| Formula | Space group | Case | Functional | Remark | Result | lab value |
|---|---|---|---|---|---|---|
| MoS2 (molybdenum sulfide) | - | atomically thin sheet, ε_biax = +4.5% in plane | non-SCC DFTB+LJ (tight binding) | - | hole effective mass (harmonic mean over directions) 0.555 m₀; energy difference ΔE with respect to the unstrained lattice 83.13 meV atom⁻¹; average in-plane stress σ2D (+ tensile, − compressive) 9.023 N/m | - |
| CaCd2As2 | P-3m1 | -1.5% biaxial strain in the (0001) plane | PBEsol+D3(BJ) | - | hole effective mass (harmonic mean over directions) 0.095 m₀; energy difference ΔE with respect to the unstrained lattice 4.730 meV atom⁻¹; average in-plane stress (tensile positive) -2.224 GPa | - |
| ordered ZnTe0.75Se0.25 | No. 215 | - | LDA+U | - | hole effective mass (harmonic mean over directions) 0.187 m₀ | - |
| CSi5N8 | No. 82 | -0.5% [001] uniaxial strain | GFN1-xTB (tight binding) | - | hole effective mass (harmonic mean over directions) 2.354 m₀; energy difference ΔE with respect to the unstrained lattice 0.163 meV atom⁻¹; uniaxial tensile stress (negative in compression) -1.150 GPa | - |
| rutile HfO2 | P42/mnm | - | DFT (PBEsol) | - | hole effective mass (harmonic mean over directions) 1.944 m₀ | - |
| Ca-Mg-Bi compound CaMg2Bi2 | No. 164 | - | DFT (PBEsol) | - | hole effective mass (harmonic mean over directions) 0.092 m₀; arithmetic mean of the Voigt and Reuss shear moduli 24.00 GPa; E_Hill 59.56 GPa; elastic stiffness constant C11 72.73 GPa; elastic stiffness constant C12 26.34 GPa | hole mass 0.46 m_e (single crystal, density-of-states mass from room-temperature Seebeck and Hall data) |
| Sc2YN3 (scandium yttrium nitride) | No. 71 | - | SCAN | - | hole effective mass (harmonic mean over directions) 0.366 m₀ | - |
| rutile-type CaBr2 | P42/mnm | - | r2SCAN meta-GGA | - | hole effective mass (harmonic mean over directions) 1.677 m₀; melting point 908.7 K | melting point 1015 K (CRC Handbook value) |
| BiSb3Te6 | - | sheet | PW91 | - | hole effective mass (harmonic mean over directions) 0.634 m₀ | - |
| B5NP4 | No. 8 | -1% [010] uniaxial strain | GFN1-xTB (tight binding) | - | hole effective mass (harmonic mean over directions) 0.284 m₀; energy difference ΔE with respect to the unstrained lattice 1.128 meV atom⁻¹; uniaxial tensile stress (negative in compression) -3.484 GPa | - |
| ordered Sc0.4In0.2Al0.2Ga0.2N | No. 8 | biaxial ε∥ = +1.5%, (001) plane | DFT (PBE) | - | hole effective mass (harmonic mean over directions) 0.496 m₀; energy difference ΔE with respect to the unstrained lattice 5.533 meV atom⁻¹; average in-plane stress (tensile positive) 5.244 GPa | - |
| Sn5CdO6 | Cm | - | DFT (PBE) | doubtful | hole effective mass (harmonic mean over directions) 1.430 m₀ | - |
| ordered Ge0.5Si0.5O2 | No. 4 | - | optB86b-vdW | - | hole effective mass (harmonic mean over directions) 2.886 m₀ | - |
| ordered Cd0.5Zn0.5S | No. 156 | uniaxial ε_[1-100] = +1.5%, ε⊥ = 0 | GLLB-SC | - | hole effective mass (harmonic mean over directions) 0.567 m₀ | - |
| Tl3SbS3 | No. 160 | - | DFT (PBE) | - | hole effective mass (harmonic mean over directions) 0.502 m₀ | hole mass 0.196 m_e (light holes, 10 K, from exciton line shapes in wavelength-modulated reflection) |
| ordered W0.5Mo0.5Se1.75Te0.25 | No. 156 | - | GFN1-xTB (tight binding) | - | hole effective mass (harmonic mean over directions) 0.760 m₀; arithmetic mean of the Voigt and Reuss shear moduli 36.76 GPa; E_Hill 89.76 GPa; elastic stiffness constant C11 159.9 GPa; elastic stiffness constant C12 17.04 GPa | - |